DFT results

We ran HSE12 on HgIn$_2$Te$_4$ [#111] and found that its volume is 35.9 Å³ per atom. When HgIn2Te4 (I-4) is measured, the volume is 33.81 Å³/atom (diffraction).